formula	space group	method	remark	result	measured
BaSbCl	Pnma, no. 62	HSEsol	-	computed energy band gap 0.31 eV	-
titanium dioxide(B)	C2/m, no. 12	DFT (r2SCAN)	-	volumetric mass density 3.72 g/cm³; E_coh 6.78 eV/atom	density = 3.73 g/cm³ (TiO2(B), monoclinic); TiO2 (phase not stated): cohesive energy = 6.47 eV per atom
Li2Y3CuGe3	P-6m2, no. 187	DFT (r2SCAN)	-	formation energy per atom -0.73 eV/atom	-
TmAgF4	P21/m, no. 11	DFT (r2SCAN)	4f moments left out	net magnetization 0.00 μB/atom	-
BaNd2NiO5	Immm, no. 71	r2SCAN+rVV10	-	cell volume per atom 14.6 Å³ per atom	volume = 14.70 Å³/atom (diffraction)
CuMnF6	P-1	DFT (r2SCAN)	-	volumetric mass density 4.22 g/cm³; energy above the lowest-energy combination of other phases -63 meV/atom; E_coh 3.90 eV/atom	-
MgNiO2	R-3m	r2SCAN+U	-	volumetric mass density 5.18 g/cm³; energy above the lowest-energy combination of other phases 8 meV/atom	-
BaSrS2	R-3m, no. 166	DFT (r2SCAN)	-	volumetric mass density 3.96 g/cm³; energy above the lowest-energy combination of other phases 13 meV/atom; E_coh 4.87 eV/atom	-
Ag2V2F15	P2/m, no. 10	r2SCAN+U	-	largest atom-resolved magnetic moment 0.69 μ_B; μ_0M_s 0.03 T; unsigned degree of spin polarisation at E_F 100 %; E(lowest non-FM order) − E(FM) 5 meV per magnetic atom	-
AgAlP2Se6	P2/c, no. 13	r2SCAN+rVV10	-	cell volume per atom 23.6 Å³ per atom	-
Li4BeN2	R-3m, no. 166	DFT (r2SCAN)	-	net magnetization 0.00 μB/atom	-
Na2GeN2	Ibam, no. 72	HSEsol	-	computed energy band gap 2.81 eV	-
ScNbMoO7	R3, no. 146	DFT (r2SCAN)	-	formation energy per atom -2.77 eV/atom	-
2H-silver ferrite	-	r2SCAN+U	-	formation energy per atom -1.17 eV/atom	-
CsSr2Cr2F11	I4/mmm, no. 139	r2SCAN+U	-	volumetric mass density 4.08 g/cm³; energy above the lowest-energy combination of other phases 2 meV/atom	-
Hf2VO5	Cmcm, no. 63	DFT (PBE)	-	volumetric mass density 7.46 g/cm³; energy above the lowest-energy combination of other phases 171 meV/atom; E_coh 7.15 eV/atom	-
CaBiO2I	I4mm, no. 107	hybrid DFT (HSE06)	-	computed energy band gap 2.96 eV	-
Ca2ThMn4Si4	Immm, no. 71	DFT (r2SCAN)	-	computed energy band gap 0.00 eV	-
Eu2InN	R-3m, no. 166	DFT (r2SCAN)	-	formation energy per atom -0.83 eV/atom	-
Ti3Sn2O8	R-3m, no. 166	hybrid DFT (HSE06)	-	computed E_g^dir 2.24 eV	-
MgGeO2(OH)2	Pm, no. 6	r2SCAN+rVV10	-	computed energy band gap 4.21 eV	-
Sr2Cu3O5	Immm, no. 71	DFT (r2SCAN)	-	volumetric mass density 5.99 g/cm³; energy above the lowest-energy combination of other phases 39 meV/atom; E_coh 4.61 eV/atom	-
NaSiH3 (sodium silanide)	Cm, no. 8	DFT (r2SCAN)	-	rigidity modulus 5.7 GPa; Young's modulus 15 GPa	-
ZnCoS2	Pna21	r2SCAN+rVV10	-	volumetric mass density 4.19 g/cm³; energy above the lowest-energy combination of other phases 27 meV/atom; E_coh 3.91 eV/atom	-